Simulation summary

Calculations on cubic WMoNiAl (F-43m, No. 216) with EAM (force field) yield a volume of 15.4 Å³ per atom.

Calculations on tetragonal Pb4MgS3Se2 (I4mm, No. 107) with PET-OMAD-S (machine-learned potential) yield a volume of 25.4 Å³ per atom.

Calculations on tetragonal Cu4HgO5 (I4/m, No. 87) with MACE-MPA-0 (machine-learned potential) yield a volume of 10.7 Å³ per atom.

Calculations on white P (P-1) (at 1.5 GPa) with r2SCAN+D3(BJ)-ATM yield a volume of 23.4 Å³ per atom. Experiment gives P (P-1) at ambient pressure a volume of 26.47 Å³/atom (158 K, diffraction).

Calculations on In2AlGaAs2Sb2 (Pm) (-1.5% biaxial strain in the (001) plane) with r2SCAN yield a volume of 28.1 Å³ per atom.

With PET-MAD-S 1.6 (machine-learned potential), we obtain for tetragonal LiZn2AlO4 (I-42m, No. 121) a volume of 10.9 Å³ per atom.

With r2SCAN, we obtain for SrPd2In (P63/mmc) (+0.5% uniaxial strain along [11-20]) a volume of 23.8 Å³ per atom.

With MACE-MPA-0 (machine-learned potential), we obtain for cubic MnRuRhGe (F-43m, No. 216) a volume of 13.9 Å³ per atom.

Calculations on cubic CaYPt2 (Fm-3m, No. 225) with PBEsol yield a volume of 20.2 Å³ per atom.

With r2SCAN, we obtain for FeRh2In (P4/mmm) a volume of 14.9 Å³ per atom.

Calculations on monoclinic Na2SnZrSe4 (P2/m, No. 10) with r2SCAN yield a volume of 24.9 Å³ per atom.

Calculations on orthorhombic Ca2CuO3 (Immm, No. 71) ((100)-plane biaxial strain: -1%) with r2SCAN yield a volume of 12.2 Å³ per atom. When unstrained Ca2CuO3 (Immm) is measured, the volume is 12.56 Å³/atom (diffraction).

With r2SCAN+D3(BJ)-ATM, we obtain for trigonal Mg2YLu2In (P3m1, No. 156) a volume of 25.3 Å³ per atom.

Calculations on rhombohedral Ga3AlP4 (R3m, No. 160) (-2.4% uniaxial strain parallel to [0001]) with PBEsol yield a volume of 19.9 Å³ per atom.

With MS2, we obtain for TlSe-type InGaSe2 a volume of 25.2 Å³ per atom.

Calculations on Pt2SSe (P-4m2) with PBEsol yield a volume of 19.7 Å³ per atom.